formula  symmetry  theory  cell volume per atom [A^3/atom]  measured
MgSi(OH)6  No. 1  r2SCAN+rVV10  7  -
K2LaAuTe3  No. 194  DFT-PBE  37  -
NaPd2AlO6  Cmcm  r2SCAN+rVV10  13  -
Na2Si2O5  No. 37  DFT (r2SCAN)  14  Na2Si2O5 (P21/c): volume 12.80 Å³/atom (diffraction)
LuThPt2  No. 2  DFT (r2SCAN)  23  -
Y3MgH4  P-43m  DFT (r2SCAN)  17  -
Ca(HF2)2  I-42d  DFT-PBE  11  -
LaAuOSe  No. 67  DFT (r2SCAN)  21  -
LuRuB2  Pnma  DFT-PBE  12  volume 11.93 Å³/atom (diffraction)
LiHgO  R-3m  DFT (r2SCAN)  15  -
MgFe4Al8  No. 139  DFT (r2SCAN)  14  -
RbMnAs  No. 129  hybrid DFT (HSE06)  28  volume 26.02 Å³/atom (diffraction)
PdSeO4  C2/c  DFT (r2SCAN)  15  -
TlPd3O4  Fm-3m  DFT-PBE  14  -
trigonal Cs3Sb2Br9  -  DFT-PBE  41  volume 37.80 Å³/atom (diffraction)
Ni2ZnAl2  P-3m1  DFT (r2SCAN)  14  -
Rb2FeAuCl6  No. 12  r2SCAN+U+rVV10  26  -
RbPbCl2F  No. 38  hybrid DFT (HSE06)  31  -
LiSrP  No. 187  r2SCAN+rVV10  22  -
Rb3Fe4Cl12  No. 148  r2SCAN+U+rVV10  25  -
CeRh2B2  No. 70  DFT (r2SCAN)  15  -
B20 CrSi  -  DFT-PBE  12  volume 12.33 Å³/atom (diffraction)
EuRh2Be3  No. 191  DFT-PBE  14  -
Sr3AsBr3  Pm-3m  DFT-PBE  36  -